DFT results

[r2SCAN] Ni₂Ba₂Cl [P6̄m2]: average volume per atom = 27.1 Å3/atom
[PBE] PrBe2Si2 [I4/mmm]: bulk elastic modulus = 94 GPa
[HSE06] PdCs₂I₂Br₄ [I4/mmm]: calculated band gap = 0.66 eV
[r²SCAN+rVV10] B₆As₃S [P3̄m1]: average volume per atom = 14.7 Å3/atom
[r2SCAN] MnTiLiH₆ [F4̄3m]: calculated band gap = 1.59 eV
[PBE] TlPtTm [P6̄2m] (remark: 4f moments left out): magnetic moment per atom = 0.00 μB per atom
[r2SCAN] In₄PrTe₅ [R3̄m]: formation energy per atom = -0.68 eV/atom
[HSE06] SmKGeSe₄ [P2₁] (remark: 4f levels left out): calculated minimum direct energy gap = 2.64 eV [observed: band gap = 2.2 eV]
[r2SCAN] Y3Ni2 [Cmmm]: max. atomic moment = 0.13 Bohr magnetons, J_s = 0.06 T, magnitude of the spin polarization at the Fermi level = 3 %, energy change from FM to the most stable non-FM ordering = 20 meV per magnetic atom
[the learned potential PET-MAD, at its own relaxed structure and not DFT's] Ru₂MgP₂ [I4/mmm]: equilibrium volume predicted by a machine-learned interatomic potential = 14.71 Å3/atom, ML-potential formation energy at its own relaxed geometry = -0.723 eV/atom, energy above the hull after geometry optimization with a machine-learning force field alone = -67 meV/atom
[HSE06] Mg₃SrGeN₄ [Cm]: calculated band gap = 2.42 eV
[r2SCAN] Al₂Li₂SeS₃ [Pc]: magnetic moment per atom = 0.00 μB per atom
[r²SCAN+rVV10] CsHg2Zn2Sb3 [P63/mmc]: average volume per atom = 30.9 Å3/atom
[r²SCAN+rVV10] MnNi₄S₄ [P4̄2m]: calculated density = 4.86 g/cm³, energy above the convex hull of competing phases = 134 meV/atom, cohesive energy per atom = 4.40 eV/atom, electronic density of states at the Fermi level N(E_F) = 0.35 per eV per atom
[r2SCAN] Mo₂Nb₂GdH₄ [I4/mmm]: formation energy per atom = -0.28 eV/atom
[r²SCAN+U] MnMgF₄ [P2₁/c]: calculated density = 3.59 g/cm³, energy above the convex hull of competing phases = 7 meV/atom